* SnSi6C7 (space group R3m): r2SCAN unit cell dimension a 3.149 Å, lattice constant c 54.30 Å
* Sr$_{2}$CoH$_{6}$ (space group Fm$\bar{3}$m, #225), In$_\text{Sr}$, 1-in-8 replacement: PBE unit cell dimension a 7.474 Å, avg. dopant–NN distance (12 neighbors) 2.772 Å, volume change per atom 1.728 %
* RbLuSe2 (space group R-3m): PBE unit cell dimension a 4.164 Å, lattice constant c 23.94 Å [lab value: a = 4.129, c = 23.614 Å (153 K, X-ray diffraction)]
* ordered Ge$_{1.5}$Si$_{1.5}$N$_{4}$ (space group Pm, #6): PBEsol unit cell dimension a 7.817 Å, length of lattice vector b 2.995 Å, lattice constant c 7.848 Å
* ordered Ge$_{0.625}$Si$_{0.375}$ (space group R3m, #160), B$_\text{Si}$ (site 1 of 3), 1-in-12 replacement: PBEsol unit cell dimension a 3.911 Å, lattice constant c 38.46 Å, avg. dopant–NN distance (4 neighbors) 2.150 Å, volume change per atom -2.622 %
* ZrSnS$_{2}$Te$_{2}$ (space group P3m1, #156), Ta$_\text{Zr}$, 1-in-4 replacement: PBE+D3(BJ) unit cell dimension a 3.784 Å, lattice constant c 12.43 Å, avg. dopant–NN distance (3 neighbors) 2.482 Å, volume change per atom -1.705 %
* Li$_{2}$AlGa$_{2}$As (space group P3m1, #156): PBEsol unit cell dimension a 4.282 Å, lattice constant c 6.768 Å, ρ$_{calc}$ 3.943 g/cm^3, average nearest-neighbor distance ⟨d$_{NN}$⟩ 2.647 Å, shortest interatomic distance 2.523 Å
* MoCoAl10 (space group R-3): r2SCAN unit cell dimension a 4.856 Å, lattice constant c 25.91 Å
* ordered Si$_{0.5}$Ge$_{0.5}$ (space group R$\bar{3}$m, #166): PBEsol unit cell dimension a 3.924 Å, lattice constant c 19.19 Å
* Heusler MnFe2Al (space group Fm-3m): PBEsol (remark: not the ground state) unit cell dimension a 5.600 Å [lab value: a = 5.836 Å (experiment)]
* LaY (space group P6$_{3}$/mmc, #194): PBE unit cell dimension a 3.680 Å, lattice constant c 11.93 Å, ρ$_{calc}$ 5.409 g/cm^3, average nearest-neighbor distance ⟨d$_{NN}$⟩ 3.661 Å, shortest interatomic distance 3.661 Å
* VF2 (space group P42/mnm), under +0.5% of biaxial strain in the (001) plane: PBEsol unit cell dimension a 4.756 Å, lattice constant c 3.230 Å [lab value: unstrained VF2 (rutile, P42/mnm): a = 4.804, c = 3.237 Å]
* OsAl$_{2}$ (space group I4/mmm, #139), Cd$_\text{Al}$, -1.6% biaxial strain in the (001) plane, 1/32 doping: PBE unit cell dimension a 3.133 Å, lattice constant c 8.506 Å, avg. dopant–NN distance (14 neighbors) 2.846 Å, volume change per atom 0.777 %
* GaAl5N6 (space group Cm), C substituting for N (site 1 of 6), 5.56% C: PBE unit cell dimension a 11.54 Å, length of lattice vector b 3.163 Å, lattice constant c 7.413 Å, avg. dopant–NN distance (4 neighbors) 1.965 Å, volume change per atom 1.013 %
* Ti$_{3}$WAl$_{8}$ (space group Amm2, #38), Zr$_\text{Ti}$ (site 2 of 3), 1-in-9 replacement: PBEsol unit cell dimension a 7.908 Å, length of lattice vector b 3.904 Å, lattice constant c 12.07 Å, avg. dopant–NN distance (12 neighbors) 2.855 Å, volume change per atom 1.263 %
* CoNiSi$_{4}$ (space group P4/mmm, #123): PBEsol unit cell dimension a 3.774 Å, lattice constant c 5.323 Å
* Ba2SrTi3O9 (space group P4mm): PBEsol unit cell dimension a 3.940 Å, lattice constant c 12.01 Å
* ZrCu5 (space group F-43m), Sc substituting for Zr, 1 in 4: PBEsol unit cell dimension a 6.793 Å, avg. dopant–NN distance (16 neighbors) 2.851 Å, volume change per atom -0.117 %
* Ga5PAs2Sb2 (space group R3m): PBEsol unit cell dimension a 4.102 Å, lattice constant c 50.28 Å, ρ$_{calc}$ 5.255 g/cm^3, average nearest-neighbor distance ⟨d$_{NN}$⟩ 2.464 Å, shortest interatomic distance 2.348 Å
* La$_{3}$Ga (space group Pm$\bar{3}$m, #221): PBE unit cell dimension a 4.953 Å, ρ$_{calc}$ 6.649 g/cm^3, average nearest-neighbor distance ⟨d$_{NN}$⟩ 3.502 Å, shortest interatomic distance 3.502 Å
* Ga4AsSb3 (space group R3m): PBE unit cell dimension a 4.318 Å, lattice constant c 42.27 Å
* calcite CaCO3 (space group R-3c), Cu substituting for Ca, 25% Cu: PBEsol unit cell dimension a 4.988 Å, lattice constant c 16.50 Å, avg. dopant–NN distance (6 neighbors) 2.144 Å, volume change per atom -6.095 %
* HfZrSi2O8 (space group I-4), Ge substituting for Si (site 1 of 2), 1 in 4: PBE unit cell dimension a 4.796 Å, lattice constant c 10.59 Å, avg. dopant–NN distance (4 neighbors) 1.777 Å, volume change per atom 1.735 %
* BeZn$_{3}$S$_{3}$Se (space group R3m, #160): PBEsol unit cell dimension a 3.749 Å, lattice constant c 36.91 Å